Crystal & Symmetry & System & Functional & Result & observed \\
\hline
ordered Hf0.25Zr0.25Ti0.5O2 & I-4 & - & HSE06 & calculated widest DOS gap near the Fermi level E_F 4.821 eV; calculated energy gap between occupied and unoccupied states 4.821 eV & - \\
CaO6PbTi2 & Pmm2 & neutral vacant O site (site 4 of 4), periodic cell with 30 atoms & LAK & calculated widest DOS gap near the Fermi level E_F 1.744 eV; calculated energy gap between occupied and unoccupied states 0.724 eV & - \\
Ga5AlSb6 & P2 & - & r2SCAN & calculated widest DOS gap near the Fermi level E_F 0.602 eV; calculated energy gap between occupied and unoccupied states 0.602 eV & - \\
ordered W0.5Mo0.5Te2 & P-6m2 & substitutional Br impurity at the Te site (next to 3 W), (0001)-oriented, in-plane biaxial strain of +1%, 1 of 16 sites doped & r2SCAN+rVV10 & calculated widest DOS gap near the Fermi level E_F 0.214 eV; calculated energy gap between occupied and unoccupied states 0.000 eV & - \\
GeN2OSi & Cm & substitutional In impurity at the Si site, on 1 of 6 sublattice sites & PBE & calculated widest DOS gap near the Fermi level E_F 2.877 eV; calculated energy gap between occupied and unoccupied states 0.000 eV & - \\
AsCl3Sr3 & Pm-3m & - & HSE06 & calculated widest DOS gap near the Fermi level E_F 2.358 eV; calculated energy gap between occupied and unoccupied states 2.358 eV & - \\
rhombohedral BFO & R3c & substitutional Sn impurity at the Bi site, on 1 of 6 sublattice sites & PBE & calculated widest DOS gap near the Fermi level E_F 0.596 eV; calculated energy gap between occupied and unoccupied states 0.000 eV & - \\
ordered Sn0.2Ge0.4Si0.4 & Cm & neutral Si-on-Ge antisite defect (next to 3 Si and 1 Sn), periodic cell with 30 atoms & HSE06@PBE & calculated widest DOS gap near the Fermi level E_F 0.767 eV; calculated energy gap between occupied and unoccupied states 0.767 eV & - \\
Mg4Zn3O7 & C2/m & - & PBEsol+D3(BJ) & calculated widest DOS gap near the Fermi level E_F 2.184 eV; calculated energy gap between occupied and unoccupied states 2.184 eV & - \\
Al3As2P & I-4m2 & neutral vacant P site, periodic cell with 30 atoms & PBEsol & calculated widest DOS gap near the Fermi level E_F 0.995 eV; calculated energy gap between occupied and unoccupied states 0.000 eV & - \\
ordered In0.5Ga0.5N & P3m1 & neutral In-on-Ga antisite defect (site 1 of 4), periodic cell with 48 atoms & HSE06@PBE & calculated widest DOS gap near the Fermi level E_F 1.134 eV; calculated energy gap between occupied and unoccupied states 1.134 eV & In0.5Ga0.5N (alloy, wurtzite, P63mc): band gap 1.75 eV (film, 295 K, optical absorption) \\
ordered Ba0.5Sr0.5ZrO3 & I-42m & substitutional Hf impurity at the Zr site, on 1 of 8 sublattice sites & HSEsol & calculated widest DOS gap near the Fermi level E_F 5.002 eV; calculated energy gap between occupied and unoccupied states 5.002 eV & - \\
Br2Mo2S & Cmcm & neutral Mo interstitial, periodic cell with 30 atoms & r2SCAN+rVV10 & calculated widest DOS gap near the Fermi level E_F 0.648 eV; calculated energy gap between occupied and unoccupied states 0.648 eV & Br2Mo2S (Cmcm): band gap 1.64 eV (single crystal, direct, freshly cleaved bulk crystal surface, p-type, scanning tunneling spectroscopy) \\
CGe2Si5 & I-4 & neutral Li interstitial defect, periodic cell with 32 atoms & PBE & calculated widest DOS gap near the Fermi level E_F 0.257 eV; calculated energy gap between occupied and unoccupied states 0.000 eV & - \\
ordered In0.8Al0.2P & Cm & - & PBE & calculated widest DOS gap near the Fermi level E_F 0.805 eV; calculated energy gap between occupied and unoccupied states 0.805 eV & In0.8Al0.2P (P63mc): band gap 1.8 eV (nanostructure, 300 K, broad cathodoluminescence peak assigned to the shell) \\
CdS2SeZn2 & I-4m2 & neutral Cu interstitial defect, periodic cell with 30 atoms & LDA & calculated widest DOS gap near the Fermi level E_F 0.834 eV; calculated energy gap between occupied and unoccupied states 0.000 eV & - \\
3C-SiC & F-43m & B substituting for C, 1 in 16 & PW91 & calculated widest DOS gap near the Fermi level E_F 1.082 eV; calculated energy gap between occupied and unoccupied states 0.000 eV & undoped SiC (3C, F-43m): band gap 2.2 eV (298 K) \\
molybdenum dibromide dioxide & - & two-dimensional (2D) nanosheet & r2SCAN & calculated widest DOS gap near the Fermi level E_F 1.738 eV; calculated energy gap between occupied and unoccupied states 1.738 eV & - \\
cubic perovskite calcium tin oxide & - & substitutional Sr impurity at the Ca site, on 1 of 8 sublattice sites & HSE06@PBE & calculated widest DOS gap near the Fermi level E_F 3.041 eV; calculated energy gap between occupied and unoccupied states 3.041 eV & undoped CaSnO3 (orthorhombic perovskite): band gap 4.4 eV \\
AgCuGa2Se4 & I-4 & - & B3LYP & calculated widest DOS gap near the Fermi level E_F 1.559 eV; calculated energy gap between occupied and unoccupied states 1.559 eV & - \\
ordered Ge0.75Si0.25 & P3m1 & neutral Si-on-Ge antisite defect (next to 3 Ge and 1 Si), periodic cell with 36 atoms & PBE0 & calculated widest DOS gap near the Fermi level E_F 1.207 eV; calculated energy gap between occupied and unoccupied states 1.207 eV & - \\
ordered Mg0.5Zn0.5O & R-3m & substitutional In impurity at the Zn site, on 1 of 7 sublattice sites & vdW-DF-cx & calculated widest DOS gap near the Fermi level E_F 2.073 eV; calculated energy gap between occupied and unoccupied states 0.000 eV & Mg0.5Zn0.5O (alloy): band gap 4.5 eV (film) \\
ZnO & P42/mnm & F substituting for O, under +3% of biaxial strain in the (001) plane, 1 in 16 & r2SCAN+rVV10 & calculated widest DOS gap near the Fermi level E_F 0.966 eV; calculated energy gap between occupied and unoccupied states 0.000 eV & undoped ZnO (phase not stated): band gap 3.37 eV (direct, bulk, approximate) \\
omeiite (As2Os) & Pnnm & neutral vacant As site, periodic cell with 24 atoms & AM05 & calculated widest DOS gap near the Fermi level E_F 0.484 eV; calculated energy gap between occupied and unoccupied states 0.000 eV & undoped As2Os (Pnnm): optical gap 0.9 eV (300 K, direct) \\
titanium orthosilicate & P2 & substitutional Al impurity at the Si site (site 2 of 2), on 1 of 6 sublattice sites & PBE & calculated widest DOS gap near the Fermi level E_F 3.708 eV; calculated energy gap between occupied and unoccupied states 0.000 eV & - \\
ordered Hf0.6Zr0.4S1.8Se0.2 & Cm & - & optB88-vdW & calculated widest DOS gap near the Fermi level E_F 0.764 eV; calculated energy gap between occupied and unoccupied states 0.764 eV & - \\
GeSi5 & Cmc2_1 & substitutional P impurity at the Si site (site 1 of 5), on 1 of 30 sublattice sites & r2SCAN & calculated widest DOS gap near the Fermi level E_F 0.437 eV; calculated energy gap between occupied and unoccupied states 0.000 eV & - \\
Cd3S4Se2Zn3 & P3m1 & substitutional P impurity at the S site (site 1 of 4), on 1 of 12 sublattice sites & PBE+D3(BJ) & calculated widest DOS gap near the Fermi level E_F 0.887 eV; calculated energy gap between occupied and unoccupied states 0.000 eV & - \\
SnSi4C5 & R3m & - & r2SCAN+rVV10 & calculated widest DOS gap near the Fermi level E_F 1.333 eV; calculated energy gap between occupied and unoccupied states 1.333 eV & - \\
w-BN & P63mc & neutral N interstitial, 36-atom cell & HSE06 & calculated widest DOS gap near the Fermi level E_F 3.005 eV; calculated energy gap between occupied and unoccupied states 1.234 eV; net μ_spin per cell 1 μB; largest local magnetic moment (spin contribution) 0.331 μB & undoped BN (hexagonal, P63/mmc): band gap 5.9 eV \\
ordered Cd0.75Zn0.25S0.5Se0.5 & P3m1 & neutral vacant Se site (next to 4 Cd), periodic cell with 32 atoms & PBEsol & calculated widest DOS gap near the Fermi level E_F 0.951 eV; calculated energy gap between occupied and unoccupied states 0.951 eV & - \\
As2Be2Ca & P-3m1 & - & PBE & calculated widest DOS gap near the Fermi level E_F 0.677 eV; calculated energy gap between occupied and unoccupied states 0.677 eV & - \\